DFT results

| compound | symmetry | system | measured | theory | remark | result |
|---|---|---|---|---|---|---|
| Nb1 S2 Se4 V2 | P3m1 | AFM, alternating (11-20) planes | - | rev-vdW-DF2 | doubtful: the average over energy may be far from the value at the Fermi level itself, and can even change the other way | density of electronic states g(E) within roughly 0.4 eV on either side of the Fermi level 0.774 states/eV per atom |
| Mg2 Pb2 Se5 Sn1 | R3m | - | - | PET-MAD-S 1.6 (machine-learned potential) | without LO-TO splitting | ω_max(Γ) 274 cm^-1 |
| S5 Ta1 Te1 Zr2 | Cm | -0.5% (001) biaxial strain | - | rVV10 | - | computed E_gap 0.0 eV |
| Co2 Cu1 V1 Zr2 | P21/m | - | - | r²SCAN | - | density of electronic states g(E) within roughly 0.4 eV on either side of the Fermi level 0.992 states/eV per atom; relative energy vs. C2/m ordering -15.52 meV atom⁻¹ |
| Au3 Bi1 Cu1 In1 | P3m1 | in the Ni3CuInBi lattice | - | GGA-PBEsol | - | average nearest-neighbor distance ⟨d_NN⟩ 2.559 Å; mean radius of the first coordination shell around the gold site 2.792 Å |
| Cu1 Ga4 La2 Pd3 | P-4m2 | ε_[100] = -1.6%, uniaxial | - | PBEsol+DMFT | - | largest paramagnetic-state d-shell local moment at long times 0.013 μB; maximum instantaneous local moment of a d shell 0.754 μB; m*/m_band 1.005 |
| Au3 Lu2 Y1 | P4/mmm | - | - | OFR2 | - | density of electronic states g(E) within roughly 0.2 eV on either side of the Fermi level 0.495 states/eV per atom |
| SrVF6 | Fm-3m | - | - | r²SCAN | doubtful: the run may have ended in a false, metastable or unconverged electronic or spin state | computed E_gap 0.0 eV |
| InSe (indium(II) selenide) | C2/m | under biaxial strain of -1.5% in the (100) plane, other dimensions fixed | unstrained InSe (rhombohedral, R3m): smallest direct gap = 1.35 eV; unstrained InSe (γ, R3m): hole mass = 0.17 m_e (along c, photoluminescence) | HSE06+D3 | - | computed minimum vertical band gap 2.102 eV; directional harmonic mean hole mass ⟨1/m_h*⟩⁻¹ 0.322 mₑ; E(ε) − E(0) 2.715 meV atom⁻¹; mean biaxial stress (tension positive) -1.056 GPa |
| C1 N2 O2 Y2 | P-3m1 | - | - | DFT-LDA | - | computed minimum vertical band gap 3.901 eV |
| Ag3 Cu1 Ru2 | Amm2 | - | - | PBEsol+DMFT | - | largest paramagnetic-state d-shell local moment at long times 0.882 μB; maximum instantaneous local moment of a d shell 1.744 μB; m*/m_band 1.817 |
| Ba1 H1 I1 Te1 | P63mc | - | - | DFT-LDA | doubtful: it relaxed to a cell whose proportions differ from the given one's by over 8% | computed minimum vertical band gap 1.768 eV |
| Ni1 Pd1 Ti2 | Pm | - | - | MACE-MPA-0 (machine-learned potential) | doubtful | heat of formation -0.4 eV/atom |
| VMo8 | I4/mmm | +2.4% biaxial strain in the (001) plane | - | BEEF-vdW | - | density of electronic states g(E) within roughly 0.2 eV on either side of the Fermi level 0.606 states/eV per atom; E(ε) − E(0) 25.57 meV atom⁻¹; mean biaxial stress (tension positive) 10.64 GPa |
| Cd3S2Te | Cm | +4.5% biaxial strain in the (001) plane, other dimensions held | - | GGA-PBEsol | - | average electron effective mass 0.07 mₑ |
| Al2 Cr1 Ir1 O8 | Cmmm | in the Sc2IrCrO8 lattice | - | MS-B86bl | - | total magnetic moment per atom 0.1 μB per atom |
| Au1 Na1 Te1 | P63/mmc | - | volume = 25.54 Å³/atom (diffraction) | r²SCAN | - | atomic volume 27 Å^3/atom |
| Cu1 Ru1 Sr1 Zn1 | R3m | - | - | vdW-DF-cx | doubtful | ⟨v_F⟩ 3.988 10⁵ m/s |
| HfGeSi2O8 | P3 | +1.6% biaxial strain in the (0001) plane | - | r²SCAN | - | E(ε) − E(0) 0.685 meV atom⁻¹; mean biaxial stress (tension positive) 0.639 GPa |
| Hf3Sn | Pm-3n | - | - | OFR2 | - | computed E_gap 0.0 eV |
| Al4 Co2 Ir1 | R-3m | in the Co2NiAl4 lattice | - | r²SCAN | - | density of electronic states g(E) within roughly 0.2 eV on either side of the Fermi level 0.543 states/eV per atom; Voigt–Reuss–Hill shear modulus 112.4 GPa; isotropic Young's modulus in the Voigt–Reuss–Hill (VRH) scheme 285.9 GPa; elastic stiffness coefficient c11 386.8 GPa; elastic stiffness coefficient c12 141.1 GPa; elastic stiffness coefficient c13 118.5 GPa |
| Ni3 Ru1 Y4 | I4/mmm | I4/mmm-ordered, unlike-pair fraction 42% | - | WC | - | density of electronic states g(E) within roughly 0.4 eV on either side of the Fermi level 0.639 states/eV per atom |
| Br2 I1 V1 | Ama2 | ↑↑↓↓ | - | vdW-DF2 | - | total magnetic moment per atom 0.0 μB per atom |
| CrNi8 | I4/mmm | - | - | r²SCAN | - | density of electronic states g(E) within roughly 0.2 eV on either side of the Fermi level 1.166 states/eV per atom; spin polarization near E_F -11.47 %; largest on-site spin moment 2.602 μB |
| Ge2 Ni1 Ru2 | I4mm | - | - | MACE-MPA-0 (machine-learned potential) | without LO-TO splitting | ω_max(Γ) 212 cm^-1 |
| C2 P2 Sc3 V1 | P-3m1 | - | - | GGA-PBEsol | - | atomic volume 14 Å^3/atom |
| Cu2 In1 Rh1 Sc4 | R-3m | - | - | GGA-PBEsol | - | atomic volume 18 Å^3/atom |
| Os1 Rh8 Ru1 | P2/m | -2% (100) biaxial strain | - | DFT-LDA | doubtful: the average over energy may be far from the value at the Fermi level itself, and can even change the other way | density of electronic states g(E) within roughly 0.2 eV on either side of the Fermi level 1.128 states/eV per atom |
| BiGaAs2 | R3m | on the lattice of BiSbAs2 | - | HSE | - | density of electronic states g(E) within roughly 0.2 eV on either side of the Fermi level 0.107 states/eV per atom |
| Cs1 Ir1 S2 | R3m | - | - | HSE | - | bulk modulus B_0 76 GPa |
| Hg3 Mg5 S7 Se1 | P3m1 | -2% (0001) biaxial strain | - | rSCAN | - | directional harmonic mean hole mass ⟨1/m_h*⟩⁻¹ 0.507 mₑ |
| LaYO3 (lanthanum yttriate) | P-6m2 | - | - | HSE06+BSE | - | n at 589 nm including e–h interaction 1.931 |